r2SCAN gives hexagonal TiMoMgC in #186 a density of states within about 0.4 eV of the Fermi level of 0.606 states/eV per atom.
r2SCAN predicts that tetragonal ScCu2Ag2Sn in #115 (2/2 superlattice) has a density of states within about 0.4 eV of the Fermi level of 0.406 states/eV per atom.
MACE-MPA-0 (machine-learned potential) gives rhombohedral CuSiAsS in #160 a volume of 19.4 Å³ per atom.
r2SCAN gives tetragonal Mg2YSi2 in #139 a volume of 20.1 Å³ per atom.
WC gives AgHgGa2O4 in P-6m2 a density of states within about 0.4 eV of the Fermi level of 0.260 states/eV per atom.
HSE06 gives CsCl-type NdHg (remark: doubtful: the run may have ended in a false, metastable or unconverged electronic or spin state) a volume of 30.7 Å³ per atom. In the lab, it shows a volume of 26.98 Å³/atom (diffraction).
PBEsol+SOC predicts that Ti2Si in I4/mcm has a density of states within about 0.4 eV of the Fermi level of 0.661 states/eV per atom.
MACE-MPA-0 (machine-learned potential) predicts that SrCo2Ga in Pmmn has a shear modulus (Hill average) of 20.86 GPa, a Young's modulus (Hill average) of 54.67 GPa, a highest zone-centre vibration of the computed cell of 276.6 cm⁻¹, a Poisson's ratio (Hill average) of 0.310, a longitudinal speed of sound in a polycrystal of 3.674 km/s and a transverse speed of sound in a polycrystal of 1.926 km/s.
PBEsol gives NbRuCo in P63/mmc (remark: doubtful: the average over energy may be far from the value at the Fermi level itself, and can even change the other way) a density of states within about 0.4 eV of the Fermi level of 0.702 states/eV per atom.
PBEsol+SOC gives tetragonal LaPt2Ga2 in #129 a calculated band gap of 0.00 eV.
HSE06 predicts that orthorhombic MgCdZn2Se4 in #25 has a volume of 25.3 Å³ per atom.
PBEsol predicts that MgCo2Zn3Sn2 in P3m1 has a volume of 15.8 Å³ per atom.
r2SCAN predicts that orthorhombic Ag3Au3Sn2 in #31 (2/2 superlattice) has a calculated band gap of 0.00 eV.
PBEsol predicts that tetragonal Ca6Mg2CN in #123 (2/2 superlattice) has an energy of formation of -0.16 eV per atom.
HSE06 predicts that Ba2Sr2Pt2AuZn in P-6m2 (2 + 2 superlattice) has a calculated band gap of 0.00 eV.
MACE-MPA-0 (machine-learned potential) gives ScCoBC in Pmm2 (1 + 1 superlattice) a shear modulus (Hill average) of 70.53 GPa, a Young's modulus (Hill average) of 180.2 GPa, a Poisson's ratio (Hill average) of 0.277, a longitudinal speed of sound in a polycrystal of 6.930 km/s, a transverse speed of sound in a polycrystal of 3.847 km/s and an elastic Debye temperature of 573.0 K.